Q: What does HSE06 give for a neutral Hf vacancy (site 2 of 2) in CaScHf2N4 (Imma) (32-atom cell, from the pure elements) (remark: doubtful: it includes the strain energy of another functional's geometry)?
A: The formation energy E_f is 6.92 eV.

Task: estimate the PBEsol result for an orthorhombic Mg1 Mn1 Zn6(010) slab (Amm2) (8.3 Å film).
Answer: density of states N(E) averaged over approximately E_F ± 0.2 eV 0.551 states/eV per atom, spin polarization around the Fermi energy -13.09 % and max. atomic spin moment m_s 2.665 μ_B

Task: estimate the r2SCANh result for the Sn_Ge defect (site 3 of 6) in trigonal Ge6 S1 Se1 Te4 (P3m1) (16.7% Sn).
Answer: calculated largest gap near E_F 0.545 eV and calculated energy gap between occupied and unoccupied states 0.545 eV

Task: estimate the r2SCAN result for the Va_O^{0} defect (next to 1 W) in monoclinic Ag1 O6 Sr2 W1 (C2/m) (30-atom cell).
Answer: density of states N(E) averaged over approximately E_F ± 0.4 eV 0.130 states/eV per atom

Q: What does rev-vdW-DF2 give for the Hg_Bi defect (site 1 of 2) in trigonal Bi4 Ge1 Te7 (P-3m1) (1 in 12)?
A: The calculated largest gap near E_F is 0.536 eV and the calculated energy gap between occupied and unoccupied states is 0.000 eV.
In the lab, undoped Bi4 Ge1 Te7 (P-3m1) shows a band gap of 0.22 eV (0 K, intrinsic conductivity against temperature).

Task: estimate the PBEsol result for the Sr_Cs defect (site 2 of 3) in tetragonal ordered Cs1.5K0.5S (P-4m2) (1 in 12) (remark: doubtful).
Answer: net μ_spin per cell 0.110 μ_B and max. atomic spin moment m_s 0.006 μ_B

Task: estimate the PBEsol+DMFT result for tetragonal Ag1 In2 Mn1 S4 (I-42m).
Answer: largest long-lived d-shell local moment in the paramagnetic state 4.087 μ_B and highest instantaneous on-site magnetic moment of the d electrons 4.158 μ_B

Task: estimate the PBEsol+DMFT result for the (001) surface of Mg4VO5 (I4/m) (8.5 Å film) (remark: not the ground state).
Answer: largest long-lived d-shell local moment in the paramagnetic state 2.940 μ_B and highest instantaneous on-site magnetic moment of the d electrons 3.000 μ_B

Task: estimate the r2SCAN result for orthorhombic Al3 Fe2 Ni3 (Amm2).
Answer: density of states N(E) averaged over approximately E_F ± 0.4 eV 0.493 states/eV per atom, spin polarization around the Fermi energy -26.15 % and max. atomic spin moment m_s 3.044 μ_B

Q: What does HSEsol+SOC give for the (100) surface of PtSnSe (Pca21) (6.3 Å film)?
A: The EA is 4.28 eV.

Task: estimate the r2SCAN+SOC result for a monoclinic P2 Pt5(001) slab (C2/c) (11.0 Å film).
Answer: density of states N(E) averaged over approximately E_F ± 0.2 eV 0.443 states/eV per atom

Q: What does r2SCAN+SOC give for an orthorhombic Ir1 Ta1(100) slab (Pmma) (20.6 Å film)?
A: The surface formation energy is 2.43 J/m^2.